First-principles data

Compound, Space group, Case, Theory, Remark, Result, measured
CaO2, Pa-3, -, DFT-HSE06, without LO-TO splitting, highest Γ-point phonon frequency 955 cm^-1, -
Sr2Sc2Si2PN5, P1, -, DFT-r2SCAN, -, calculated minimum direct band gap 2.751 eV, -
La4PdPtSi6, C2, -, MACE-MPA-0 (machine-learned potential), -, compression modulus 88 GPa, -
InGaO3, Pcca, -, DFT-r2SCAN, -, atomic volume 12 Å³/atom, InGaO3 (P63/mmc): volume = 11.42 Å³/atom (diffraction)
PbZn3SSe3, P3m1, -, DFT-PBEsol, -, formation enthalpy -0.6 eV/atom, -
In3NaP2Te2, P-4m2, on the lattice of NaIn3P2Se2, DFT-r2SCAN, without LO-TO splitting, highest Γ-point phonon frequency 342 cm^-1, -
C6Hf2Ta3W, P-3m1, -, AM05, -, mean density of states in a window of roughly ±0.4 eV centred on EF 0.305 states/eV per atom, -
AgHfNb, P4/nmm, -, DFT-r2SCAN, -, unit-cell parameter a 3.410 angstrom; lattice parameter c 9.729 angstrom; mass per unit volume 11.13 g/cm³; ⟨dNN⟩ 2.867 angstrom, -
HfS2Se4Ti2, P3m1, -, DFT-r2SCAN, -, mean density of states in a window of roughly ±0.2 eV centred on EF 0.146 states/eV per atom, -
Pd3Si, Pm-3m, on the lattice of Ni3Si, HISS, -, lowest optical phonon frequency at Γ (imaginary shown as negative) 240.0 cm^-1, -
La2Sc, I4/mmm, -, DFT-HSE06, -, calculated electronic band gap 0.0 eV, -
PdNiAuIn, Pmmm, -3% biaxial strain in the (001) plane, DFT-HSE06, -, mean density of states in a window of roughly ±0.2 eV centred on EF 0.183 states/eV per atom; strain energy per atom 20.79 meV/atom; average in-plane stress (tensile positive) -7.761 GPa, -